{"formula": "BiOsBa2O6", "sg": "R-3", "case": "under uniaxial strain of -1.5% in the [1-100] direction", "xc": "PBEsol", "remark": "not the ground state", "magnetization M [Bohr magnetons per atom]": 0.30}
{"formula": "Heusler GaMnCo2", "sg": "Fm-3m", "case": "+4.5% strain along the [111] axis, no transverse cell relaxation", "observed": "unstrained GaMnCo2 (L2_1 full Heusler, Fm-3m): saturation moment per atom 0.975 μB (single crystal, 50 K, vibrating sample magnetometry)", "xc": "MS-PBEl", "magnetization M [Bohr magnetons per atom]": 1.05}
{"formula": "AlTiRu", "sg": "I4mm", "xc": "vdW-DF2", "magnetization M [Bohr magnetons per atom]": 0.14}
{"formula": "Ga3Co4Ge", "sg": "P4/mmm", "case": "under uniaxial strain of +0.5% in the [110] direction", "xc": "HSE06", "magnetization M [Bohr magnetons per atom]": 0.43}
{"formula": "ZnVCaF6", "sg": "P312", "case": "ε_biax = +3.6% in the (0001) plane, all other strains zero", "xc": "LDA+U", "magnetization M [Bohr magnetons per atom]": 0.33}
{"formula": "TiSc2S4", "sg": "Cmmm", "case": "same cell size and shape as Sc2HfS4", "xc": "r2SCAN", "magnetization M [Bohr magnetons per atom]": 0.18}
{"formula": "FeN4", "sg": "P-1", "case": "-3% biaxial strain in the (001) plane, other dimensions held", "xc": "HSE06", "magnetization M [Bohr magnetons per atom]": 0.00}
{"formula": "CuCr2MnN", "sg": "P4/mmm", "xc": "PBEsol+SOC", "remark": "doubtful", "magnetization M [Bohr magnetons per atom]": 0.18}
{"formula": "L12 Pt3Co", "case": "+1.2% [110]/[001] shear strain", "observed": "unstrained Co0.25Pt0.75 (Pm-3m): saturation moment per atom 0.7 μB", "xc": "TPSS", "magnetization M [Bohr magnetons per atom]": 0.73}
{"formula": "BaCoAsO6", "sg": "P312", "case": "on the lattice of BaRhAsO6", "xc": "PBEsol", "magnetization M [Bohr magnetons per atom]": 0.22}
{"formula": "corundum V2O3", "sg": "R-3c", "case": "+2% biaxial strain in the (11-20) plane, other dimensions held", "xc": "PBEsol", "magnetization M [Bohr magnetons per atom]": 0.44}
{"formula": "Sn3V", "sg": "I4/mmm", "xc": "HISS", "magnetization M [Bohr magnetons per atom]": 0.80}
{"formula": "Cu2Co3W", "sg": "P4/mmm", "xc": "r2SCAN", "remark": "doubtful: it relaxed to a cell whose proportions differ from the given one's by over 8%", "magnetization M [Bohr magnetons per atom]": 0.88}
{"formula": "In2Ir3CoZr2", "sg": "C222", "case": "under biaxial strain of +3% in the (010) plane", "xc": "HSEsol", "magnetization M [Bohr magnetons per atom]": 0.17}
{"formula": "NiPt2Mg", "sg": "Cmmm", "xc": "r2SCAN", "magnetization M [Bohr magnetons per atom]": 0.28}
{"formula": "MoI3", "sg": "C2/m", "xc": "r2SCAN+rVV10", "magnetization M [Bohr magnetons per atom]": 0.00}
{"formula": "Cu2PdFe", "sg": "P4mm", "case": "under uniaxial strain of +1% in the [100] direction", "xc": "PBEsol", "magnetization M [Bohr magnetons per atom]": 0.74}
{"formula": "Fe2C", "sg": "I4/mcm", "case": "same cell size and shape as Fe2B", "observed": "unstrained Fe2C (ε): saturation moment per atom 1.15 μB", "xc": "SOGGA", "magnetization M [Bohr magnetons per atom]": 1.21}
{"formula": "RuLaBa2O6", "sg": "P-1", "case": "ε_biax = +1% in the (100) plane, all other strains zero", "xc": "HSE06", "remark": "not the ground state", "magnetization M [Bohr magnetons per atom]": 0.30}
{"formula": "Zr6Cr3IrPt2", "sg": "Cmmm", "xc": "vdW-DF2", "magnetization M [Bohr magnetons per atom]": 0.16}
{"formula": "Al3VZr2", "sg": "R-3m", "case": "under uniaxial strain of -1.2% in the [0001] direction", "xc": "r2SCAN", "magnetization M [Bohr magnetons per atom]": 0.20}
{"formula": "Mg2ZnCu2O5", "sg": "Imm2", "case": "on the lattice of Mg2ZnCd2O5", "xc": "r2SCAN+rVV10", "magnetization M [Bohr magnetons per atom]": 0.20}
{"formula": "Fe7Mn", "sg": "Fm-3m", "case": "same cell size and shape as MnNi7", "xc": "vdW-DF-cx+SOC", "remark": "doubtful", "magnetization M [Bohr magnetons per atom]": 0.27}
{"formula": "Al2Co3V", "sg": "P4/mmm", "case": "under uniaxial strain of -2.4% in the [001] direction", "xc": "PBEsol+SOC", "magnetization M [Bohr magnetons per atom]": 0.34}